Computed values

GaNi2Si3 (No. 20) was studied in DFT-r2SCAN, where its mean atomic volume equals 13.0 Å3/atom.
Within r²SCAN+rVV10, SnCsS3 (No. 2) is found to have a m*_DOS (electrons) of 1.1 m₀, an electron effective density of states (Nc) at 300 K of 2.9e+19 cm^-3, a gap to the next-higher conduction band of 0.62 eV, a hole mass of 4.1 m₀, a density-of-states mass md* for holes of 4.8 m₀ and a valence-band effective DOS at 300 K of 2.6e+20 cm^-3.
Within DFT-HSE06, LuCmV2O8 (No. 119) is found to have a calculated Eg^dir of 3.98 eV and a calculated Eg (with SOC) of 3.21 eV.
Ba2UO4 (Pbam) was studied in DFT-HSE06, where its calculated Eg^dir equals 1.80 eV.
Within DFT-r2SCAN, Sn2AlAuBa (No. 107) is found to have a width of the hyperbolic region of 0.00 eV and a mean ε2 over 800–2500 nm (interband only, no Drude term) of 24.
Ag6InGa (P4/mmm) was studied in DFT-r2SCAN, where its CIELAB lightness L* equals 95, its CIE 1976 a* coordinate equals -5, its CIELAB b* (+ yellow, − blue) equals 14 and its C* equals 15.
C15H16N5O3 (No. 2) was studied in DFT-HSE06, where its calculated energy gap equals 2.24 eV.
Nb2Te4O13 (No. 2) was studied in DFT-HSE06, where its calculated energy gap equals 3.86 eV.
CuPd6La2 (No. 12) was studied in DFT-r2SCAN, where its 400–700 nm absorption cross section per volume of a sphere in water in the small-particle limit equals 14 μm²/μm³ and its 700–1350 nm absorption cross section per volume of a sphere in water in the small-particle limit equals 5.4 μm²/μm³.
MnSn2SbTe5 (Cmc21) was studied in r²SCAN+rVV10 shifted to the HSE06 gap, where its calculated energy difference ΔE (absorption onset minus band gap) equals 0.34 eV, its direct optical absorption onset E_onset at 10 μm⁻¹ equals 0.74 eV, its direct optical absorption coefficient α at λ = 589 nm equals 71 per μm and its ideal solar cell efficiency for a 0.5 μm thick absorber with direct absorption only equals 0.3 %.
TaZrAs (No. 139) was studied in DFT-r2SCAN, where its CIELAB lightness L* equals 79, its CIE 1976 a* coordinate equals -5, its CIELAB b* (+ yellow, − blue) equals 4 and its C* equals 6.
Experimentally, RuSi (P213) has a band gap of 0.26 eV (electrical transport). RuSi (No. 12) was studied in DFT-HSE06, where its calculated energy gap equals 0.00 eV.
Ni2Ti3Hf (No. 63) was studied in DFT-r2SCAN, where its calculated energy gap equals 0.00 eV.
AlRh7 (No. 225) was studied in DFT-r2SCAN, where its 400–700 nm absorption cross section per volume of a sphere in water in the small-particle limit equals 9.9 μm²/μm³ and its 700–1350 nm absorption cross section per volume of a sphere in water in the small-particle limit equals 1.8 μm²/μm³.
Within DFT-r2SCAN, Sn-119 Moessbauer spectrometry of SnCoGe (No. 216) is found to have a Sn isomer shift relative to CaSnO3 or SnO2 of 1.72 mm/s and a ΔEQ(Sn) of 0.00 mm/s.
Within DFT-r2SCAN, ZnPt3Ta2 (No. 123) is found to have a ⟨V_Bader⟩(Ta) of 13.2 Å³, a ⟨V_Bader⟩(Pt) of 18.6 Å³ and a ⟨V_Bader⟩(Zn) of 10.6 Å³.
Within DFT-r2SCAN, NbTi2C (No. 166) is found to have a CIELAB lightness L* of 74, a CIE 1976 a* coordinate of 2, a CIELAB b* (+ yellow, − blue) of 1 and a C* of 2.
Within r²SCAN+rVV10, GaAuTe2 (No. 72) is found to have a Te 5s-band center vs. EF (occupied states) of -11.20 eV, a 5p-projected electron count per Te site in the occupied bands of 4.2 and a Te 5p-band center vs. EF (occupied states) of -2.87 eV.
Within r²SCAN+rVV10, C7H7MgNO6 (No. 15) is found to have an elastic constant C44 of 11.0 GPa, an elastic constant C55 of 7.8 GPa, an elastic constant C66 of 35.9 GPa, an elastic constant C15 of -1.2 GPa, an elastic constant C25 of -0.6 GPa and an elastic constant C35 of 2.9 GPa.
Within r²SCAN+rVV10, Mg3Tl5Cl12 (No. 189) is found to have a formation energy per atom of -1.62 eV atom⁻¹.
Within r²SCAN + spin-orbit coupling, MnAl2Te4 (I-42m) is found to have an anisotropy constant K of 0.018 MJ/m³ and a magneto-crystalline anisotropy energy E_MCA of 0.025 meV per magnetic atom.
SrCa2MgNi (P4/mmm) was studied in DFT-r2SCAN, where its on-site magnetic moment m_Sr equals 0.13 Bohr magnetons and its on-site magnetic moment m_Ni equals 0.24 Bohr magnetons.
Within r²SCAN+rVV10, Bi2Ba7SbO2 (No. 139) is found to have a nearest-neighbour Ba–O distance of 2.67 angstrom, a nearest-neighbour Ba–Bi distance of 3.53 angstrom and a nearest-neighbour Ba–Sb distance of 3.77 angstrom.
CoFeLa2Ge2C (No. 8) was studied in DFT-r2SCAN, where its elastic constant C46 equals 8.1 GPa.